r2SCAN gives a (130)-oriented anti-post-perovskite V3PN surface a work function Φ of 4.1 eV. r2SCAN gives LaPd2Al2 (P4/nmm) an E_form of -0.9 eV/atom. r2SCAN predicts that KGaTe (Imma) has a volume per atom of 33 Å³ per atom. HSE06, intrinsic part, bands filled at 300 K gives Ir1 P1 Sr1 (P2_13, no. 198) a spin Hall conductivity (HSE06) of 246 ħ/e S/cm and an unconventional spin Hall conductivity (HSE06, spin polarisation along the spin flow) of 1 ħ/e S/cm. derived from AMSET without the carriers' screening of phonons (r²SCAN's bands fitted to HSE06's, with spin-orbit coupling), and from the phonons' Boltzmann equation (r²SCAN) predicts that In2 P2 Sr1 (P6_3/mmc, no. 194) has a peak n-type ZT at 600 K with the lattice thermal conductivity scaled from 300 K of 0.326. a photodiode's simulation (drift-diffusion, with HSE06's gap and AMSET on r²SCAN's bands) gives CaGeO3 wollastonite (P-1) (wavelength: 248, thickness: 2000, diameter: 50, bias: 3, gap: HSE06, bands: semilocal) (remark: for evenly absorbed light, since the calculation absorbs none) a photodiode 3 dB bandwidth of 0.15 GHz and a photocurrent density at saturation of 26.2 A/cm². r²SCAN+rVV10 gives Ba7 O2 Tl3 (Cmmm, no. 65) a K0 of 35 GPa. HSE06 predicts that Al5Sb3Te3 (Pmm2) has a theoretical bandgap of 1.5 eV. r2SCAN gives Ga1 Ni2 Y2 (Immm, no. 71) a ρ of 6.60 g/cm3, a decomposition energy (negative if stable) of -11 meV atom⁻¹, an E_coh per atom of 4.63 eV/atom and a DOS(EF) of 0.57 per eV per atom. r2SCAN gives Sc6 Se1 Te2 (C2/m, no. 12) an intermediate-to-maximum principal plasma frequency ratio of 0.80, a total solar absorptance of a smooth, flat surface of 50 %, a luminous transmittance in daylight (200 nm film) of 0.00 %, a Q_LSP (−ε′/ε″) at 555 nm of 0.00, a R(555 nm) of 46 % and a reflectance contrast between polarisations at 555 nm of 2 points. r²SCAN+rVV10 predicts that Au4 Rb1 Sn4 (P4_2/nmc, no. 137) has a ρ of 9.92 g/cm3, a decomposition energy (negative if stable) of 3 meV atom⁻¹, an E_coh per atom of 3.51 eV/atom and a DOS(EF) of 0.27 per eV per atom. anisotropic Eliashberg theory in r²SCAN predicts that Ti3GeC2 (P63/mmc) has a Tc (anisotropic Eliashberg, r2SCAN, any SOC correction included) of 0.0 K. LDA predicts that Ba1 La1 O1 (P4/nmm, no. 129) (compare: mixture) has a volume in the local-density approximation of 34.45 Å³ per atom, a formation energy in the local density approximation of -1.969 eV/atom and a LDA max. site moment of 0.10 μ_B. HSE06 predicts that Cd1 Li2 O4 Ti1 (Pmn2_1, no. 31) has a volume per atom of 12 Å³ per atom. r2SCAN predicts that Ge3 Mg2 O8 (P6_3mc, no. 186) has an E_form of -2.2 eV/atom. r2SCAN predicts that Ba1 Bi2 Ga1 (Cmcm, no. 63) has an E_form of -0.5 eV/atom. derived from AMSET without the carriers' screening of phonons (r²SCAN's bands fitted to HSE06's, with spin-orbit coupling), and from the phonons' Boltzmann equation (r²SCAN) predicts that ordered CuAlSe0.5S1.5 (C2, no. 5) has a peak n-type ZT at 900 K with the lattice thermal conductivity scaled from 300 K of 0.512. In the lab, Cs1 O6 Te2 (R-3m) shows a band gap of 1.36 eV (powder, diffuse reflectance). HSE06 with spin-orbit coupling gives Cs1 O6 Te2 (R-3m, no. 166) a theoretical bandgap of 1.6 eV. phonons alone in r²SCAN, at 300 K predicts that RuB (P-6m2) has an electronic mean free path ℓ at room temperature from r²SCAN, with any spin–orbit coupling correction included of 16.7 nm and a r2SCAN electron-phonon resistivity at room temperature, SOC-corrected where applicable of 6.58 uOhm cm. HSE06 predicts that MgZrO3 (magnesium zirconate) (R3c, no. 161) has a largest principal value of the lattice thermal conductivity tensor at room temperature (HSE06) of 11.12 W/(m K). r²SCAN+rVV10 gives a (110)-oriented Ag4 Na3 Sb4 surface (Immm, no. 71) a surface formation energy of 0.6 J/m2. HSE06 predicts that As1 Cu1 Ge1 Te1 (I2_12_12_1, no. 24) (temperature: 300) has a κL,c (300 K, BTE, HSE06) of 7.00 W/(m K). r²SCAN+rVV10 gives Cd3Te2S (P3m1) an E_form of -0.6 eV/atom. r²SCAN, with independent particles predicts that ZrFeIr (Imma) has an extinction coefficient κ of the film at a wavelength of 365 nm of 2.91 and a film refractive index at 365 nm of 2.65.